Formula & Symmetry & Case & Theory & Result & measured \\
\hline
YFe$_{3}$Al$_{2}$ & P6/mmm & - & r²SCAN & crystal density 5.47 g cm⁻³; energy above the convex hull of competing phases 69 meV/atom; energy of cohesion 4.44 eV/atom; density of states at the Fermi energy 0.51 per eV per atom & - \\
ScCr$_{2}$Co & Imma & - & r²SCAN & maximum on-site magnetic moment 2.83 Bohr magnetons; magnetic polarization J 0.00 T; absolute spin polarisation at the Fermi level 0.00 % & - \\
Bi2NiSiS6 & P-1 & - & r2SCAN+rVV10 & crystal density 4.79 g cm⁻³; energy above the convex hull of competing phases 101 meV/atom; energy of cohesion 3.79 eV/atom & - \\
Pb$_{2}$BiO$_{6}$ & P$\bar{3}$ & - & r²SCAN & magnetization M 0.00 μ_B/atom & - \\
La$_{3}$MoS$_{6}$ & Pnnm & - & HSE06+D3 & ΔE$_{f}$ -2.08 eV/atom & - \\
zirconium titanate & P2/c & - & HSE & computed direct gap E$_{g}$^dir 5.09 eV; computed SOC-corrected band gap 4.74 eV & ZrTiO4 (alloy, Pbcn): band gap 3.65 eV (diffuse reflectance at room temperature) \\
Ba$_{4}$Sc$_{3}$O$_{10}$ & I4/mmm & - & r²SCAN & crystal density 5.35 g cm⁻³; energy above the convex hull of competing phases 91 meV/atom; energy of cohesion 5.89 eV/atom; density of states at the Fermi energy 0.64 per eV per atom & - \\
Co3RhSi2 & R-3m & - & r²SCAN & volume per atom 11.6 Å3/atom & - \\
FePd$_{2}$Ag & P4/mmm & double counting: fixed, bands: r2scan, kelvin: 600 & r2SCAN+DMFT at 600 K with a fixed double counting & DMFT magnetic-ion character of the band-edge states (lesser of the two edge values, 0 if there is no gap or a broad band defines it) 0.00 %; DMFT lasting moment m averaged over the Fe sites 2.99 Bohr magnetons & - \\
BaAg$_{2}$MnO$_{6}$ & P$\bar{1}$ & - & r²SCAN & magnetization M 0.00 μ_B/atom & - \\
w-boron nitride(11$\bar{2}$0) & - & - & r²SCAN & surface energy σ 2.39 J/m^2 & - \\
ScGaAl$_{2}$O$_{6}$ & R3 & - & r²SCAN & computed electronic band gap 5.46 eV & - \\
Cu$_{4}$MoO$_{5}$ & Cm & without spin polarization & r²SCAN & ΔE$_{f}$ -1.11 eV/atom & - \\
Rh2P & Fm-3m & (110) surface & r²SCAN & surface energy σ 1.85 J/m^2 & - \\
LiBa$_{4}$GaSb$_{4}$ & I222 & temperature: 300 & Boltzmann equation in PET-MAD, on a structure that the potential relaxed and DFT didn't & ratio of coherences' conductivity κ$_{C}$ to total lattice thermal conductivity at 300 K (Boltzmann equation, machine-learned force field) 7.86 %; proportion of heat-carrying phonon scattering due to 4-phonon interactions at 300 K (Peierls-Boltzmann equation, machine-learning force field) 8.0 %; phonon mean free path at 50% cumulative lattice thermal conductivity at 300 K (BTE, machine-learning potential) 16.5 nm; MLIP lattice thermal conductivity in the a direction at 300 K from the phonon BTE 0.96 W/m·K; MLIP-BTE κ$_{l}$ ∥ b at 300 K 1.13 W/m·K; κ$_{L}$,c(300 K) from MLIP + phonon BTE 1.15 W/m·K & - \\
NpN$_{2}$ & Fm$\bar{3}$m & - & r²SCAN & volume per atom 11.9 Å3/atom & volume 12.57 Å³/atom (298 K, diffraction) \\
Si$_{3}$S$_{4}$ & P2$_{1}$2$_{1}$2$_{1}$ & - & r2SCAN+rVV10 & magnetization M 0.00 μ_B/atom & - \\
CoSb2S2O4F12 & P-1 & - & r2SCAN+U+rVV10 & volume per atom 14.6 Å3/atom & volume 15.64 Å³/atom (diffraction) \\
W$_{2}$Re$_{10}$C$_{7}$ & P$\bar{6}$m2 & - & r²SCAN & volume per atom 11.3 Å3/atom & - \\
Sc$_{2}$RhIr$_{11}$Sn$_{2}$B$_{2}$(001) & Cm & - & r²SCAN & surface energy σ 2.08 J/m^2 & - \\
Ca$_{2}$MnVO$_{4}$ & P2/m & - & r2SCAN+U & magnetization M 0.00 μ_B/atom & - \\
WTc2O6 & P42/mnm & - & r2SCAN+U & volume per atom 11.3 Å3/atom & - \\
GaNbO$_{3}$ & Pca2$_{1}$ & - & r²SCAN & magnetization M 0.00 μ_B/atom & - \\
Ca5Fe6O14 & R-3 & (01-15) surface & r²SCAN & surface energy σ 0.97 J/m^2 & - \\